{"compound": "Rb2KAsClF5", "space_group": "#107", "method": "PBEsol+D3(BJ)", "remark": "doubtful: it includes the strain energy of another functional's geometry", "formation energy per atom [eV atom⁻¹]": -2.41}
{"compound": "LiC", "space_group": "#71", "system": "biaxially strained by -1.5% in the (100) plane", "method": "DFT (PBE)", "calculated largest eigenvalue gap in the neighborhood of the Fermi level [eV]": 3.346, "calculated HOMO-LUMO gap [eV]": 3.346}
{"compound": "TaPtS3Se", "space_group": "Pm", "method": "DFT (r2SCAN)", "remark": "doubtful: it includes the strain energy of another functional's geometry", "formation energy per atom [eV atom⁻¹]": -0.69}
{"compound": "Na6CdCl8", "space_group": "Fm-3m", "method": "DFT (PBE)", "GH [GPa]": 11.77, "E_Hill [GPa]": 29.62, "single-crystal elastic constant C11 [GPa]": 38.48, "single-crystal elastic constant C12 [GPa]": 11.38, "single-crystal elastic constant C44 [GPa]": 10.71, "Hill-averaged Poisson ratio": 0.258}
{"compound": "Cu2InScO4", "space_group": "P-3m1", "system": "(11-20) surface, 6.5 Å film", "method": "DFT-LDA", "remark": "doubtful: it includes the strain energy of another functional's geometry", "specific surface energy [J m-2]": 1.19}
{"compound": "MnFe2Ni9", "space_group": "P4/mmm", "system": "Co substituting for Ni (site 1 of 4), 5.56% Co", "method": "DFT (PBEsol)", "length of lattice vector a [Å]": 3.497, "length of lattice vector c [Å]": 10.47, "average nearest-neighbor distance at the 12-coordinate dopant site [Å]": 2.469, "relative change in mean atomic volume [%]": -0.042}
{"compound": "α-PtO2", "space_group": "#164", "system": "atomically thin sheet, 4L", "method": "DFT (r2SCAN)", "electron affinity (EA) [eV]": 5.54}
{"compound": "MnFeNi2", "space_group": "I-4m2", "method": "PET-OMat-S (machine-learned potential)", "remark": "not the ground state", "lowest q = 0 optical phonon frequency ν_opt (minus sign if imaginary) [1/cm]": 205.3}
{"compound": "La2O3", "space_group": "P6/mmm", "system": "F substituting for O, 1 in 18", "method": "DFT (r2SCAN)", "substitutional energy [eV]": -0.45}
{"compound": "rhombohedral BiI3", "space_group": "R-3", "system": "sheet, 1 layer", "method": "DFT-LDA", "electron affinity (EA) [eV]": 4.25}
{"compound": "half-Heusler LiAlGe", "system": "Ge-site Sb (Sb_{Ge}), substituted fraction x = 1/16", "method": "r²SCAN+rVV10", "density of states within about 0.4 eV of the Fermi energy [states/eV per atom]": 0.092}
{"compound": "Ba4Zr3SnO12", "space_group": "#123", "system": "neutral Zr vacancy (V_{Zr}) (site 1 of 2), 40-atom supercell, referenced to the pure elements", "method": "DFT-LDA", "remark": "doubtful: it includes the strain energy of another functional's geometry", "energy of formation [eV]": 17.44}
{"compound": "Sb2Te3", "system": "atomically thin sheet", "method": "WC", "calculated energy band gap [eV]": 0.66}
{"compound": "ordered In0.5Al1.5O3", "space_group": "#146", "system": "Al-site Hg (Hg_{Al}) (site 2 of 3), substituted fraction x = 1/12", "method": "DFT (PBE)", "net spin magnetization integrated over the cell [μ_B]": 1, "largest atomic spin magnetic moment [μ_B]": 0.138}
{"compound": "(010) ordered Hf0.5Zr0.5C surface", "space_group": "#59", "system": "7.0-Å-thick slab", "method": "DFT (PBEsol)", "mean nearest-neighbour distance [Å]": 2.268, "film thickness measured between the outermost atomic centers [Å]": 4.611, "shortest interatomic distance [Å]": 2.219}
{"compound": "RbBa2PCl2", "space_group": "P-6m2", "method": "DFT (r2SCAN)", "electron effective mass m* [m_e]": 0.42}
{"compound": "PtNiGe2", "space_group": "Pmc21", "system": "(010) surface, 6.0 Å film", "method": "DFT (PBEsol)", "specific surface energy [J m-2]": 1.87}
{"compound": "CdMg4ZnSe6", "space_group": "#156", "method": "DFT-LDA", "electron effective mass m* [m_e]": 0.14}
{"compound": "MnAs", "space_group": "#62", "measured": "MnAs (phase not stated): saturation moment per atom 1.7 μB (extrapolated to 50 at.% As and 0 K)", "method": "rev-vdW-DF2", "magnetization M [μB per atom]": 0.79}
{"compound": "(100) monoclinic GaAlO3 surface", "space_group": "#12", "system": "17.5-Å-thick slab", "measured": "GaAlO3 (alloy, R-3c): band gap 6.45 eV (film, XPS energy-loss onset)", "method": "DFT (PBEsol)", "calculated smallest valence-to-conduction band gap at the same k-point [eV]": 3.130}
{"compound": "ZnGaPS", "space_group": "#160", "system": "S-site N (N_{S}), substituted fraction x = 1/7", "method": "vdW-DF2", "calculated largest eigenvalue gap in the neighborhood of the Fermi level [eV]": 1.804, "calculated HOMO-LUMO gap [eV]": 0.000}
{"compound": "LiNiP2O7", "space_group": "C2", "system": "neutral O vacancy (site 2 of 4), 33-atom cell", "method": "DFT (r2SCAN)", "mean outward relaxation of the nearest neighbours around the defect [Å]": 1.134, "max. displacement of host atoms [Å]": 1.187}
{"compound": "SnGeSi4N8", "space_group": "Pm", "system": "neutral Si vacancy (site 1 of 4), 28-atom cell", "method": "HSE06+D3(BJ)", "calculated largest eigenvalue gap in the neighborhood of the Fermi level [eV]": 1.006, "calculated HOMO-LUMO gap [eV]": 0.925, "net spin magnetization integrated over the cell [μ_B]": 4, "largest atomic spin magnetic moment [μ_B]": 0.630}
{"compound": "(11-20) TlAlPAs surface", "space_group": "#156", "system": "4.1-Å-thick slab", "method": "DFT (PBEsol)", "electron affinity (EA) [eV]": 3.87}